Measurements on unstrained Nb2O5 (orthorhombic T-phase, Pbam) find a band gap of 3.42 eV (powder, UV-vis spectroscopy). r2SCAN predicts that N-Nb$_{2}$O$_{5}$ (-3.6% biaxial strain in (001), no Poisson relaxation) (remark: doubtful: the cell isn't fully relaxed) has a calculated lowest direct band-gap energy E$_{dir}$ of 2.674 eV.